Compound; Space group; Case; expt.; Functional; E_f [eV per atom]
Au4Sc; I4/m; -; formation enthalpy = -286.5 kJ/mol (high-temperature direct synthesis calorimetry); PBE; -0.56
Fe2Si2Zr; I4/mmm; -; -; PBE; -0.66
Ba2CuO2Cl; R-3m; -; -; r2SCAN+rVV10; -2.38
CsCl-type LuPd; Pm-3m; -; -; PBE; -0.91
Au3InSe4; Ibam; -; -; r2SCAN+rVV10; -0.22
C4H10O3Se3; P1; -; -; r2SCAN+D3; -0.29
YRhAl; Pnma; -; -; r²SCAN; -0.96
F6HNS2; Imm2; -; -; rev-vdW-DF2; -1.25
CrF5FrRa; I4/mmm; -; -; r2SCAN+U+rVV10; -3.27
HfMn3PdRh3; R3m; -; -; r²SCAN; -0.65
LiMn5O6; C2/m; -; -; r2SCAN+U; -2.02
trisodium orthoborate; P-1; -; -; r²SCAN; -2.12
As2Cs2Pd; Cmcm; -; -; r2SCAN+rVV10; -0.43
hexagonal FeInO3; -; -; -; r2SCAN+rVV10; -1.81
LiVO2; P63mc; -; -; r²SCAN; -2.51
BaLaTi2O6; P4/mmm; -; -; PBE; -3.17
Fe7Co7Si2; P-43m; -; -; r²SCAN; -0.15
Br6Cs2GaNa; Fm-3m; -; -; r²SCAN; -1.57
FIPd; Pca21; -; -; r2SCAN+rVV10; -0.79
I6TeTl2; P21/c; -; -; r2SCAN+rVV10; -0.43
LBO; P1; -; Li2B6O10 (Pna21): formation enthalpy = -1113.7 kcal/mol (polycrystal, 298 K, solution calorimetry); HSE06; -2.44
AuSbTe; C2/m; -; -; r²SCAN; -0.10
dilithium carbonate; C2221; -; Li2CO3 (C2/c): formation enthalpy = -1200 kJ/mol (thermochemical compilation); r²SCAN; -2.01
GeMgMn; P4/nmm; -; -; r²SCAN; -0.30
BaN9PSi5; Pmn21; -; -; r²SCAN; -1.21
CuFeO5V; C2/c; -; -; r²SCAN; -1.77
Br3CN; Pnma; -; -; HSE06+D3; 0.37
Fe3Ni6O16Si3; C2; -; -; r²SCAN; -1.87
silver orthovanadate; P1; nonmagnetic calculation; -; r²SCAN; -1.21
CeReSi; P4/nmm; -; -; PBE; -0.41
Cs2GeLi2O4; P-1; -; -; r²SCAN; -1.98
CaPb; P4/mmm; -; formation enthalpy = -28.6 kcal/mol, or -0.62 eV/atom (298 K); r²SCAN; -0.66